Crystal	Space group	Case	Functional	Remark	Result	expt.
AgRuO<sub>4</sub>	P-1, triclinic	(010) surface plane, 14.4 Å thick film	r2SCAN+D3(BJ)-ATM	doubtful: it includes the strain energy of another functional's geometry	E<sub>surf</sub> 0.51 J/m^2	-
Ir<sub>3</sub>Hf<sub>2</sub>Mg	P4/mmm, tetragonal	-	GGA-PBEsol	-	bulk modulus K 175 GPa	-
Bi<sub>2</sub>ZnF<sub>12</sub>	-	oxygen substituting for fluorine (O<sub>F</sub>) (site 2 of 6) in a sheet, dopant: O, 8.33%	HSE	doubtful: two programs disagree under PBEsol	length of lattice vector a 5.314 Å; b-axis length 5.576 Å; thickness between the outermost atoms 7.591 Å; areal strain based on area per atom 0.198 %	-
RhAsSe	P2<sub>1</sub>3, cubic	-	r2SCAN+D3(BJ)+SOC	-	formation energy -0.69 eV atom⁻¹	-
Pt<sub>9</sub>Ti<sub>2</sub>Zr	P4/mmm, tetragonal	neutral missing platinum atom (v<sub>Pt</sub>) (site 3 of 4), 24-atom host supercell	r²SCAN	doubtful: the average over energy may be far from the value at the Fermi level itself, and can even change the other way	electronic density of states near the Fermi level (within about 0.4 eV) 0.534 states/eV per atom	-
RbInSe2	C2/m	-	r²SCAN	-	average volume per atom 29.0 Å3/atom	RbInSe2 (C2/c): volume = 32.77 Å³/atom (diffraction)
uranium nitride chloride (UNCl)	P4/nmm, tetragonal	lanthanum substituting for uranium (La<sub>U</sub>), on 1 of 8 sublattice sites	PBEsol+SOC	doubtful	electronic density of states near the Fermi level (within about 0.4 eV) 1.360 states/eV per atom; total spin moment per cell 9.1 μB; maximum atom-resolved spin moment 1.333 μB; largest single-atom μ<sub>orb</sub> (magnitude) 1.649 μB	-
CoMoVTi	P4mm, tetragonal	-	GGA-PBEsol	-	electronic density of states near the Fermi level (within about 0.2 eV) 0.952 states/eV per atom; Fermi velocity averaged over the Fermi surface 2.213 10⁵ m/s	-